DFT results

MEAM (force field) predicts that MnNi5 [P-62m] ((0001) biaxial strain, ε = -1.5%) has a volume of 11.0 Å³ per atom.
In the lab, unstrained Al4SiC4 (P63mc) shows a volume of 11.20 Å³/atom (298 K, diffraction). r²SCAN-L gives hexagonal Al4SiC4 ((0001) biaxial strain, ε = -3%) a volume of 10.6 Å³ per atom.
r2SCAN meta-GGA predicts that BaSrAgBi [F-43m] (+2% biaxial strain in the (111) plane) has a volume of 35.8 Å³ per atom.
DFT (PBEsol) gives La2Ag3Al4Ge [P-4m2] a volume of 20.5 Å³ per atom.
DFT (PBEsol) gives KLaI4 [P4/mmm] a volume of 41.4 Å³ per atom.
BEEF-vdW predicts that Ca3Ag2AsP3 [Cm] has a volume of 22.4 Å³ per atom.
PET-OMat-S (machine-learned potential) gives Ag2Cu3CoSn2 [Pm] (under an applied pressure of 2 GPa) a volume of 15.5 Å³ per atom.
r2SCAN meta-GGA predicts that AgInSTe [R3m] has a volume of 29.5 Å³ per atom.
PET-MAD-S 1.6 (machine-learned potential) predicts that Ca2PtPdPb4 [Amm2] (remark: doubtful: it relaxed to a cell whose proportions differ from the given one's by over 8%) has a volume of 25.4 Å³ per atom.
Measurements on Mn5Si3 (P63/mcm) find a volume of 12.44 Å³/atom (diffraction). r2SCAN meta-GGA gives Mn5Si3 [P63/mcm] a volume of 10.9 Å³ per atom.
Experimentally, CoPt (P4/mmm) has a volume of 13.34 Å³/atom (diffraction). DFT-LDA predicts that CoPt [P4/nmm] has a volume of 12.6 Å³ per atom.
r2SCAN meta-GGA predicts that Ti3Co2Ni [C2/c] (ε_[001] = -1.5%, uniaxial) has a volume of 13.2 Å³ per atom.
DFT-LDA gives TaMnIrNi [Pmmm] (remark: doubtful) a volume of 12.7 Å³ per atom.
r2SCAN meta-GGA predicts that Zr3GaN [Cmcm] (ε_[001] = +1%, uniaxial) has a volume of 17.2 Å³ per atom.
MACE-MPA-0 (machine-learned potential) predicts that PdAu [Fd-3m] has a volume of 16.7 Å³ per atom.
DFT-LDA predicts that NaLi3ZrSe2S2 [Cmm2] has a volume of 24.2 Å³ per atom.
r²SCAN-L predicts that Mg2ZrAu [I4/mmm] has a volume of 20.0 Å³ per atom.
In experiments on unstrained Pt3Sn (Pm-3m), the volume is 16.00 Å³/atom (diffraction). vdW-DF-cx gives L12 Pt3Sn (ε_[111] = +1%, uniaxial) a volume of 16.4 Å³ per atom.
DFT-LDA predicts that SrHfSe3 [I4/mcm] has a volume of 25.3 Å³ per atom.
r2SCAN meta-GGA gives WTeO6 [P-3] a volume of 12.1 Å³ per atom.
r2SCAN meta-GGA predicts that TiAlCu3 [R-3m] (R-3m order with 57% unlike pairs) has a volume of 13.2 Å³ per atom.
PET-OMat-S (machine-learned potential) gives AgCuCdSiTe4 [I-4] ((001) biaxial strain, ε = +0.8%) a volume of 30.6 Å³ per atom.
Experimentally, C14H30Cl2N4O8 (P1) at ambient pressure has a volume of 8.63 Å³/atom (293 K, diffraction). r²SCAN+D3(BJ) predicts that C14H30Cl2N4O8 [P1] (under an applied pressure of 1 GPa) (remark: doubtful: the cell isn't fully relaxed) has a volume of 7.8 Å³ per atom.
PET-OMAD-S (machine-learned potential) predicts that HfSn2ZrS8 [C2/m] has a volume of 22.8 Å³ per atom.